DFT results

Q: What does DFT-PBE give for Rb2Sn2O3 in R-3m?
A: The heat of formation is -1.43 eV/atom.

Q: What does DFT-PBEsol give for WC-type VN in P-6m2 (at 9 GPa)?
A: The average volume per atom is 8.2 A^3/atom.
In the lab, VN (Fm-3m) at ambient pressure shows a volume of 8.79 Å³/atom (diffraction).

Q: What does PET-OMAD-S (machine-learned potential) give for PbHgSSe in Pmm2?
A: The average volume per atom is 26.1 A^3/atom.

Q: What does DFT-r2SCAN give for NdTe in Fm-3m?
A: The DOS near E_F (about ±0.2 eV) is 2.131 states/eV per atom, the mean magnitude of the group velocity on the Fermi surface is 1.266 10⁵ m/s, the spin polarization near the Fermi level is 86.26 % and the maximum site-projected spin moment is 3.098 Bohr magnetons.
Experiment gives it an ordered moment of 1.1 μB (cubic, for Nd, 4.2 K).

Task: estimate the SevenNet-0 (machine-learned potential) result for Hf2N2O in I4/mmm.
Answer: K_0 133 GPa

Task: estimate the DFT-PBE result for WTi2VO8 in Pmmm (-1.5% uniaxial strain along [100]).
Answer: average volume per atom 10.8 A^3/atom

Task: estimate the DFT-r2SCAN result for SnZnHgTe3 in Imm2.
Answer: calculated bandgap 0.37 eV

Task: estimate the DFT-PBE result for TmCo3Ge in P4/nmm.
Answer: lattice parameter a 5.481 Å and cell parameter along the c axis 4.994 Å

Q: What does DFT-PBE give for LuVIn in Fmm2 (remark: doubtful: it includes the strain energy of another functional's geometry)?
A: The heat of formation is 0.03 eV/atom.

Q: What does WC give for Li2ZrF6 in P-31m (remark: doubtful)?
A: The electron effective mass m* is 4.83 m0.

Q: What does DFT-r2SCAN give for wurtzite ZnSe in P63mc?
A: The calculated bandgap is 1.92 eV.
In the lab, it shows a band gap of 2.8 eV (wurtzite, 300 K, direct).

Task: estimate the rigid-ion Morse (force field) result for cubic BaSnO3.
Answer: polycrystalline P-wave velocity 6.207 km s⁻¹, isotropic aggregate V_S 3.581 km s⁻¹ and Debye characteristic temperature from elastic data 490.6 K
In experiments on it, the longitudinal speed of sound is 6.373 km/s (polycrystal, 95% dense, ultrasonic pulse-echo), the transverse speed of sound is 3333 m/s (cubic perovskite) and the Debye temperature is 497 K (cubic, single crystal, calorimetric).

Q: What does DFT-r2SCAN give for GeHfO4 in P-3m1 (P3m1 order with 25% unlike pairs)?
A: The calculated bandgap is 3.67 eV.

Q: What does PET-MAD-S 1.6+D3(BJ) (machine-learned potential) give for BiSb3S2Te4 in Cm (+0.8% uniaxial strain along [100])?
A: The average volume per atom is 30.5 A^3/atom.

Task: estimate the DFT-PBE result for FeNi3Si2 in P-3m1 (at 12 GPa).
Answer: lattice parameter a 3.834 Å, cell parameter along the c axis 4.896 Å, mass density 7.677 g/cm3, average nearest-neighbor distance 2.301 Å, shortest Ni nearest-neighbour distance 2.228 Å and d_max from Ni to its first coordination shell 2.599 Å

Q: What does DFT-PBE give for β-quartz SiO2 (+3% biaxial strain in the (10-10) plane)?
A: The calculated bandgap is 5.23 eV.
Experiment gives unstrained SiO2 (phase not stated) a band gap of 9.0 eV (300 K).